| compound | space group | system | theory | theoretical Eg^dir [eV] | expt. |
|---|---|---|---|---|---|
| pyrargyrite Ag3S3Sb | R3c, No. 161 | - | GLLB-SC | 1.788 | - |
| zinc-blende CdS | F-43m | at 4 GPa | r²SCAN | 1.664 | CdS (F-43m) at ambient pressure: band gap = 2.5 eV |
| HfTiS6 | - | sheet | r²SCAN | 0.896 | - |
| monoclinic ordered Hf0.5Zr0.5O2 | Pc, No. 7 | - | WC | 3.787 | - |
| CsAsCl4 | Cmmm | - | HSE06@PBE | 3.137 | - |
| orthorhombic BrCdHgP | Pmm2, No. 25 | +1.5% [010] uniaxial strain, lateral dimensions fixed | HSE06@PBE | 1.798 | - |
| monoclinic BiBr2SbSe2 | P21/m, No. 11 | in the BiSbSe2I2 lattice | HSE06 | 2.107 | - |
| CuAu-ordered GaAlN2 | P-4m2 | -1% uniaxial strain along [001] | HSE06 | 4.173 | - |
| Al3InP4 | P-43m | +1% uniaxial strain along [001], other dimensions held | PBE | 1.737 | - |
| half-Heusler HfNiSi | - | +2.25% [001] uniaxial strain, lateral dimensions fixed | HSE06 | 1.522 | - |
| monoclinic ordered W0.5Mo0.5O3 | P21, No. 4 | +1.5% uniaxial deformation along [010] | r²SCAN | 1.593 | - |
| rhombohedral Au3SSe3V | R3m, No. 160 | - | RPBE | 0.734 | - |
| YInTe2Cl2 | - | sheet, +1.2% biaxial strain in its plane | PBE | 1.873 | - |
| rhombohedral MoS2 | - | under 1 GPa | PBE | 1.772 | - |
| tetragonal Al2InSb3 | I-4m2, No. 119 | in the GaAl2Sb3 lattice | PBE0 | 2.277 | - |
| tetragonal HfO6PbSr2 | P4/mmm, No. 123 | under 8 GPa | HSE06@PBE | 3.260 | - |